Task: estimate the DFT-LDA result for a free-standing 2D crystal of ZrSSe.
Answer: formation energy from the elements -1.46 eV per atom

Task: estimate the DFT (PBE) result for PdAuBi8 in C222 (remark: doubtful: it includes the strain energy of another functional's geometry).
Answer: formation energy from the elements -0.03 eV per atom

Task: estimate the PET-OMat-S (machine-learned potential) result for SnGeSeTe in P4mm.
Answer: formation energy from the elements -0.26 eV per atom

Q: What does PBE+D3(BJ) give for a free-standing 2D crystal of InSe?
A: The formation energy from the elements is -0.41 eV per atom.

Task: estimate the DFT-LDA result for Mn3Fe3Ge2 in P-6m2 (remark: doubtful: it includes the strain energy of another functional's geometry).
Answer: formation energy from the elements -0.05 eV per atom

Q: What does r2SCAN+rVV10 give for a sheet of MoTe2?
A: The formation energy from the elements is -0.22 eV per atom.

Task: estimate the PET-OMat-S+D3(BJ) (machine-learned potential) result for InI in Cmcm.
Answer: formation energy from the elements -0.70 eV per atom
When it is measured, the formation enthalpy is -116.3 kJ/mol (298 K).

Q: What does DFT (PBEsol) give for W4GeSi7 in Imm2?
A: The formation energy from the elements is -0.38 eV per atom.

Task: estimate the MACE-MPA-0 (machine-learned potential) result for orthorhombic PtSi.
Answer: formation energy from the elements -0.69 eV per atom
When it is measured, the formation enthalpy is -120 kJ/mol (298.15 K).

Task: estimate the DFT (r2SCAN) result for a sheet of B2CTe (remark: doubtful: it includes the strain energy of another functional's geometry).
Answer: formation energy from the elements 0.81 eV per atom

Task: estimate the DFT (PBE) result for NiCoSi2 in Pmm2 (remark: doubtful: it includes the strain energy of another functional's geometry).
Answer: formation energy from the elements -0.44 eV per atom

Q: What does PET-MAD-S 1.6 (machine-learned potential) give for HgCdSSe in P222_1 (1/1 superlattice)?
A: The formation energy from the elements is -0.51 eV per atom.